DFT results

[DFT-PBEsol] In3BN4 in R-3m, at 6 GPa: V/N = 10.5 Å^3/atom
[PET-OMAD-S+D3(BJ) (machine-learned potential)] wurtzite GaP in P63mc: V/N = 19.5 Å^3/atom; vs measured: GaP (F-43m): volume = 20.24 Å³/atom (diffraction)
[DFT (r2SCAN)] TaNi₂Si₂ in I4/mmm, tetragonal: V/N = 12.6 Å^3/atom
[PBEsol+D3(BJ)] Al₅GaNP₃As₂ in Pm, monoclinic: V/N = 19.0 Å^3/atom
[DFT (r2SCAN)] HfW₃N₄ in C2/m, monoclinic: V/N = 10.5 Å^3/atom
[GAM] inverse Heusler Fe2CoSi in F-43m, +2% biaxial strain in the (001) plane: V/N = 11.1 Å^3/atom
[DFT (r2SCAN)] Pt₃Cu₄ in R3m, rhombohedral: V/N = 13.4 Å^3/atom
[CHGNet 0.3.0 (machine-learned potential)] MgHg2ZnTe4 in P-4m2, +0.5% uniaxial strain along [001]: V/N = 34.2 Å^3/atom
[DFT-PBEsol] ScPd2Pb in Fm-3m: V/N = 17.9 Å^3/atom
[DFT (r2SCAN)] Ti₂Ta₂CoAl₇ in Imm2, orthorhombic: V/N = 15.3 Å^3/atom
[DFT (r2SCAN)] PbHfN₂ in P4/nmm, tetragonal: V/N = 16.1 Å^3/atom
[hybrid DFT (HSE06)] Ca2YSe3 in P-3m1: V/N = 25.1 Å^3/atom